[DFT-HSE06] orthorhombic Ru₃PtAl₄ [Pmmm, no. 47] (remark: without LO-TO splitting): ω_max(Γ) = 359 1/cm
[DFT-r2SCAN] monoclinic In₄NP₂As [Pm, no. 6]: volume per atom = 23 Å³ per atom
[SCAN+rVV10] Cu2CdGeS2Se2 [Fmm2], -3.6% biaxial strain in the (001) plane, other dimensions held: calculated bandgap = 0.7 eV
[DFT-PBEsol] LaPdAs [Cmcm]: enthalpy of formation = -1.3 eV per atom
[DFT (LDA)] cubic Au₇Ge [Fm-3m, no. 225]: density of states N(E) averaged over approximately EF ± 0.2 eV = 0.275 states/eV per atom
[MGGAC] YAl2Ga2N5 [R3m]: hole effective mass mh* harmonically averaged over directions = 0.767 mₑ
[PET-OMat-S (machine-learned potential)] rhombohedral Cd₃BeS₂Se₂ [R3m, no. 160]: c44 = 16.05 GPa, Hill-averaged Poisson ratio = 0.346, longitudinal wave speed cL in a polycrystal = 4.017 km/s, polycrystalline transverse sound velocity = 1.951 km/s, Debye temperature (elastic) = 223.8 K
[RPA@r²SCAN] SnSiO4 [Cmmm]: enthalpy of formation = -2.3 eV per atom
[rev-vdW-DF2] tetragonal PdNiCuSn [I-4m2, no. 119]: density of states N(E) averaged over approximately EF ± 0.2 eV = 0.462 states/eV per atom, average band velocity magnitude at EF = 6.169 10⁵ m/s
[DFT-r2SCAN] tetragonal ZrTiPt₂Si₂ [P-4m2, no. 115], (001) biaxial strain, ε = -4.5%: (001) out-of-plane strain = 5.506 %
[DFT-PBEsol] A15 V3Si [Pm-3n]: volume per atom = 13 Å³ per atom; vs observed: volume = 13.15 Å³/atom (diffraction)
[SCAN] cubic MgRuRhSi [F-43m, no. 216]: density of states N(E) averaged over approximately EF ± 0.2 eV = 0.263 states/eV per atom, average band velocity magnitude at EF = 8.672 10⁵ m/s